Rb₃PtH₅ (space group P4/mbm), gold replacing platinum (Au_Pt), 1/4 substitution by DFT (PBEsol) -> substitutional energy 2.06 eV
Pd14CuBi (space group Amm2), neutral Pd vacancy (site 3 of 7), 32-atom cell, from the pure elements by MACE-MPA-0 (machine-learned potential) -> ΔEf 1.08 eV
Na₂InBiI₆ (space group R3), hafnium replacing bismuth (Hf_Bi), 1/4 substitution by r2SCANh -> calculated largest spacing between adjacent energy levels near the Fermi level 1.634 eV, total spin moment ms of the cell 1 μ_B, maximum spin magnetic moment on a single atom 0.691 μ_B
stishovite (SiO₂), rhenium replacing silicon (Re_Si), 1/16 substitution by EV93 -> calculated largest spacing between adjacent energy levels near the Fermi level 2.196 eV, calculated energy gap between occupied and unoccupied states 0.303 eV; vs measured: undoped SiO2 (P42/mnm): optical gap = 8.75 eV (single crystal, 290 K, optical absorption threshold)
TiNb(110) surface (space group P4/mmm), 9.7 Å thick film by SOGGA -> DOS within ~0.2 eV of EF 1.625 states/eV per atom
Ti₂PtNiGe₂ (space group P-4m2), arsenic replacing germanium (As_Ge), 1/8 substitution by DFT (PBEsol) -> substitutional energy 0.25 eV
U4Re7Si6 (space group Im-3m), Ga substituting for Si, 1 in 12 by DFT (PBEsol) -> DOS within ~0.4 eV of EF 0.899 states/eV per atom
β-MoNi₄ by BEEF-vdW -> DOS within ~0.2 eV of EF 1.030 states/eV per atom